Crystal & Space group & Case & Method & Calculated E$_{g}$ [eV] & experiment \\
\hline
rubidium lead bromide (RbPb$_{2}$Br$_{5}$) & I4/mcm & - & BLYP & 2.96 & optical gap 3.36 eV (tetragonal (NH4)Pb2Br5 type, powder, 300 K, diffuse reflectance UV-Vis) \\
O21 Pb4 Se6 V2 & Fdd2 & geometry optimized with r2SCAN & HSE06 & 3.59 & - \\
scheelite SrWO$_{4}$ & - & geometry optimized with r2SCAN & G0W0 from r²SCAN & 7.16 & - \\
MnAl$_{2}$O$_{4}$ spinel & Fd$\bar{3}$m & - & B3LYP & 4.88 & - \\
Ag2In2GeSe6 & Cc & on the r2SCAN+rVV10 structure & GLLB-SC & 1.23 & band gap 1.55 eV (300 K, optical absorption edge) \\
tetragonal CsAuCl$_{3}$ perovskite & I4/mmm & structure from r2SCAN with the rVV10 vdW correction & G0W0 from r²SCAN & 1.18 & - \\
Yb2CdS4 & Fd-3m & - & LDA & 0.00 & band gap 2.4 eV (powder, 300 K, optical) \\
spinel ZnCr$_{2}$O$_{4}$ & - & r2SCAN+U relaxed structure & B3LYP & 4.73 & - \\
wurtzite CdSe & P6$_{3}$mc & structure from r2SCAN with the rVV10 vdW correction & QSGW with the vertex & 2.05 & band gap 1.75 eV (wurtzite, 298 K) \\
KOs2O6 & Fd-3m & - & r²SCAN, corrected for spin-orbit coupling & 0.00 & band gap 0 eV (β-pyrochlore, a metal, no gap) \\
As1 I3 & R$\bar{3}$ & - & HSE06+D3 & 2.77 & band gap 2.08 eV (293 K, indirect, optical absorption) \\
spinel MnFe$_{2}$O$_{4}$ & Fd$\bar{3}$m & r2SCAN+U relaxed structure & r²SCAN0 & 2.94 & MnFe2O4 (Fd-3m): optical gap 1.5 eV (nanostructure, 6 nm, diffuse reflectance) \\
Bi1 Cs1 Ge1 S4 & P2$_{1}$/c & structure from r2SCAN with the rVV10 vdW correction & evGW0 & 3.20 & Bi1 Cs1 Ge1 S4 (monoclinic): band gap 2.28 eV \\
silver tungsten oxide (Ag$_{2}$WO$_{4}$) & Pnn2 & - & r²SCAN0 & 4.37 & optical gap 3.22 eV (at an unstated temperature, on a commercial sample) \\
Cu1 Ge1 La3 Se7 & P6$_{3}$ & structure from r2SCAN with the rVV10 vdW correction & r²SCANh & 2.13 & band gap 2.0 eV (hexagonal, approximate value) \\
InCl3 & C2/m & - & HSE06 & 5.15 & - \\